Calculations on LiCu₂P₂ in No. 139 with PBE yield a lattice constant a of 3.899 Å and a lattice constant c of 9.534 Å. In the lab, it shows a = 3.887, c = 9.55 Å (diffraction).

Calculations on a nanosheet of SnGeSe₂ in No. 26 (1 layer) with rev-vdW-DF2 (remark: doubtful) yield an electron affinity of 3.85 eV.

Calculations on the (100) surface plane of ZrO₂ (zirconium oxide) in No. 29 (5.3 Å film) with LDA yield an electron affinity of 3.88 eV. Experimentally, ZrO2 (phase not stated) has an electron affinity of 2.5 eV.

With MACE-MPA-0 (machine-learned potential), we obtain for Au₅CuSn₆ in No. 164 an elastic constant C44 of 18.28 GPa.

Calculations on the neutral point defect V_O (next to 4 Mg and 2 Mn) in LiMg₆MnO₈ in No. 123 (32-atom cell) with revPBE yield a density of states within about 0.4 eV of the Fermi level of 0.038 states/eV per atom, a spin polarisation near the Fermi level of 38.54 %, a net spin moment of the cell of 8 μB and a largest spin moment on one atom of 3.742 μB.

Calculations on the neutral point defect V_N (next to 3 Al and 1 Ga) in GaAlN₂ in No. 160 (28-atom cell) with r2SCAN yield a mean outward shift of the defect site's first shell of neighbours of -0.016 Å and a largest shift of a host atom of 0.051 Å.

Calculations on a nanosheet of Ga₂SSe with PBE yield a lattice constant a of 3.732 Å, a mean distance to the nearest neighbour of 2.437 Å, a height between the outermost atoms of 4.750 Å and a mean distance from S to its 3 nearest neighbours of 2.398 Å.

With PBEsol, we obtain for Cd4Zn2Te3S3 in C2 a density of 5.420 g/cm³, a mean distance to the nearest neighbour of 2.507 Å, a lattice constant a of 13.32 Å, a lattice constant b of 6.010 Å, a lattice constant c of 8.505 Å and a β of the conventional cell of 107.6 °.

Calculations on the point defect Cd_In in InGaS₃ in No. 155 (1 in 6) with PW91 (remark: doubtful) yield a calculated widest gap near the Fermi level of 0.488 eV and a calculated gap between filled and empty levels of 0.000 eV. As measured, undoped InGaS3 (P61) has a band gap of 2.73 eV (imaging spectroscopic ellipsometry).

With PET-OMat-S (machine-learned potential), we obtain for Ta₂VC₃ in No. 71 a bulk modulus of 295 GPa.

Calculations on a neutral Zr vacancy in HfZrTi2N2 in Cmmm (24-atom cell) with PBEsol yield a density of states within about 0.4 eV of the Fermi level of 0.606 states/eV per atom.

With r²SCAN+rVV10, we obtain for TiWCu₂ in No. 99 a density of states within about 0.4 eV of the Fermi level of 0.882 states/eV per atom.

Calculations on the (100) surface of NiCu6 in C2/m (4.2 Å film) with MS2 (remark: doubtful: it includes the strain energy of another functional's geometry) yield a surface energy of 1.93 J/m².

Calculations on orthorhombic zinc monoantimonide(001) (12.3 Å film) with HSE06@PBE yield a calculated smallest direct gap of 1.038 eV.

With r2SCAN, we obtain for the point defect Ba_Ce in CeCo₂Si₂ in No. 139 (1 in 5) (remark: doubtful: the average over energy may be far from the value at the Fermi level itself, and can even change the other way) a density of states within about 0.4 eV of the Fermi level of 1.072 states/eV per atom.

With PBE, we obtain for Sr3SnHf2O9 in Cmmm a mean electron mass of 0.46 electron masses.

With PBE, we obtain for the point defect Pb_Sb in NaSb₃F₁₀ in No. 173 (1 in 6) (remark: doubtful) a net spin moment of the cell of 1 μB.

Calculations on LaSO(110) in No. 64 (10.7 Å film) with BLYP+D3(BJ) (remark: doubtful: it includes the strain energy of another functional's geometry) yield a surface energy of 1.51 J/m².

With PBE, we obtain for the neutral point defect Nᵢ in ZnAg₃ in No. 65 (32-atom cell) a density of states within about 0.4 eV of the Fermi level of 0.273 states/eV per atom.

Calculations on PdNiGaAs(010) in No. 31 (5.6 Å film) with r²SCAN+rVV10 yield a work function of 5.11 eV.

With r2SCAN, we obtain for Pb substituting for Sc in AuScO2 in R-3m (1 in 7) (remark: doubtful: it includes the strain energy of another functional's geometry) a substitution energy of 7.72 eV.

With PET-OMAD-S (machine-learned potential), we obtain for HfSnSe₄ in No. 74 a volume of 25.6 Å³ per atom.

Calculations on Sc₂AlN₃(10-10) in No. 164 (8.0 Å film) with vdW-DF yield an ionization potential of 3.75 eV.

Calculations on HfSn₃S₈ in No. 166 with r2SCAN yield a lattice constant a of 7.385 Å and a lattice constant c of 17.99 Å.

With MACE-MPA-0+D3(BJ) (machine-learned potential), we obtain for YLuO₃ in No. 161 a volume of 14.0 Å³ per atom.

Calculations on NaMgF₃ (sodium magnesium fluoride) in No. 62 with PBEsol yield an energy of formation of -3.24 eV per atom. As measured, it has a formation enthalpy of -1702 kJ/mol (powder, 298 K, precipitation calorimetry).

With HSE06@PBE, we obtain for SiO₂ (silicon dioxide) in No. 141 a calculated widest gap near the Fermi level of 8.182 eV and a calculated gap between filled and empty levels of 8.182 eV. In experiments on SiO2 (quartz, P3121), the band gap is 9.0 eV (approximate).

With PBEsol+D3(BJ), we obtain for CdHgPCl in R3m (remark: doubtful: it includes the strain energy of another functional's geometry) an energy of formation of -0.21 eV per atom.

Calculations on the (10-10) surface of Mg5Au in R32 (4.6 Å film) with PET-MAD-S 1.6 (machine-learned potential) yield a surface energy of 0.82 J/m².

With PET-OMat-S (machine-learned potential), we obtain for HfVO₄ in No. 14 a shear modulus (Hill average) of 100.3 GPa, a Young's modulus (Hill average) of 259.9 GPa, a highest zone-centre vibration of the computed cell of 766.0 cm⁻¹, a Poisson's ratio (Hill average) of 0.295, a longitudinal speed of sound in a polycrystal of 6.990 km/s and a transverse speed of sound in a polycrystal of 3.769 km/s.

With r2SCAN, we obtain for HfZr₂Ti₃N₆(100) in No. 12 (4.7 Å film) a mean distance to the nearest neighbour of 2.095 Å, a distance between the film's outermost nuclei of 3.142 Å and a shortest distance between two atoms of 1.983 Å.

With HSE06@PBE, we obtain for a nanosheet of Sn₂SSe in No. 26 (4 layers) (remark: doubtful) an electron affinity of 3.65 eV.